DFT results

- Pt2Mo-type VNi2 (space group Immm): DFT (PBE) mean atomic volume 11.5 Å^3/atom; vs experimental value: volume 11.57 Å³/atom (diffraction)